Calculated properties

We ran HISS on Mg3ZnSe3Te (Pm) (on the lattice of Cd3ZnSe3Te) and found that its computed band gap is 3.00 eV. We ran rVV10 on CuC2N3 (Cmcm) (+2% biaxial strain in the (010) plane) (remark: doubtful: it relaxed to a cell whose proportions differ from the given one's by over 8%) and found that its computed band gap is 2.00 eV. When tetragonal YZn3Al4 (P4/mmm) is calculated with HSEsol, the computed band gap is 0.00 eV. We ran DFT-LDA on monoclinic In3AlSbAs3 (Cm) and found that its computed band gap is 0.00 eV. We ran DFT (PBEsol) on triclinic AgZn2I5 (P1) (at 3 gigapascals) and found that its computed band gap is 2.00 eV. When tetragonal SrTa2Pt2 (I4/mmm) is calculated with HSE12s, the computed band gap is 0.00 eV. As measured, SnS2 (P-3m1) has a band gap of 2.22 eV (single crystal, n-type, grown by chlorine vapor transport). We ran DFT-LDA on 2H-SnS2 (shear strain of +4.5% between the [11-20] and [1-100] directions) and found that its computed band gap is 1.03 eV. When monoclinic Sr2HgO2Cl2 (C2/m) is calculated with DFT (PBEsol), the computed band gap is 3.42 eV. As measured, CaSnO3 (Pnma) has an optical gap of 4.44 eV (at an unstated temperature). We ran mBJ on post-perovskite CaSnO3 and found that its computed band gap is 4.56 eV. We ran DFT (PBEsol) on tetragonal Ca2PdSn (P4/mmm) and found that its computed band gap is 0.00 eV. We ran OFR2 on monoclinic Ca2LaTaO6 (C2/m) (shear strain of +1.12% between the [100] and [010] directions) and found that its computed band gap is 3.49 eV. We ran optB86b-vdW on tetragonal PbF4 (I4/mmm) (biaxially strained by +0.5% in the (001) plane) and found that its computed band gap is 1.94 eV. We ran GLLB-SC on rhombohedral BaSrNF (R3m) and found that its computed band gap is 4.25 eV. We ran HSE06 hybrid DFT on Pb6S3Se2Te (P3m1) and found that its computed band gap is 1.47 eV. When KLiSe (P4/nmm) is calculated with PBE0@PBE, the computed band gap is 4.32 eV. When orthorhombic TeOH2 (Pca21) is calculated with vdW-DF2, the computed band gap is 1.53 eV. When cubic InCu4Sn (F-43m) (using the AgCu4Sn cell parameters) is calculated with TPSS, the computed band gap is 0.00 eV. We ran vdW-DF-C09 on Ca3SeC3 (Cmmm) (+1.5% uniaxial strain along [010], other dimensions held) and found that its computed band gap is 0.39 eV. When RbAu3Si (R3m) (+0.5% biaxial strain in the (11-20) plane) is calculated with N12, the computed band gap is 0.00 eV. When CaMgAgAuCd (C2221) is calculated with WC, the computed band gap is 0.00 eV. When rhombohedral Al4PAs3 (R3m) (biaxially strained by +2% in the (0001) plane) is calculated with DD-r²SCANH, the computed band gap is 2.17 eV. In experiments on Al2O3 (sapphire, R-3c) at ambient pressure, the band gap is 9.0 eV (300 K). We ran DFT-LDA on hexagonal Al2O3 (P63/mmc) (at 8 gigapascals) and found that its computed band gap is 4.66 eV. We ran QSGW on tetragonal GeSi5 (I-4m2) and found that its computed band gap is 1.19 eV. We ran DFT (PBEsol) on rhombohedral Cd4Zn3S5Te2 (R3m) (at 4.5 gigapascals) and found that its computed band gap is 0.00 eV. When rhombohedral MgZn2Al2O6 (R3m) is calculated with HSE06 hybrid DFT, the computed band gap is 4.06 eV. Experimentally, unstrained Ag3PS4 (Pmn21) has an optical gap of 2.43 eV (at room temperature, by diffuse reflectance). We ran evGW0@r²SCAN on orthorhombic Ag3PS4 (Pmn21) (+1% (100) biaxial strain, out-of-plane dimension fixed) and found that its computed band gap is 2.13 eV. We ran HSE06 hybrid DFT on monoclinic CaTi2Se5 (C2) (remark: doubtful) and found that its computed band gap is 0.54 eV. We ran HSE06 hybrid DFT on AuCu2SbS4 (I-42m) (-1% uniaxial strain along [001]) (remark: doubtful) and found that its computed band gap is 0.52 eV. When orthorhombic BAl3P3Sb (Amm2) is calculated with M05-2X, the computed band gap is 3.43 eV. We ran SCAN on trigonal Sn3Pb3Si2 (P3m1) (biaxially strained by +0.5% in the (0001) plane) and found that its computed band gap is 0.00 eV. When trigonal Ti3VC2P2 (P3m1) is calculated with HSE06 hybrid DFT, the computed band gap is 0.00 eV. When tetragonal MgLa4Ga (P4/mmm) is calculated with BEEF-vdW, the computed band gap is 0.00 eV.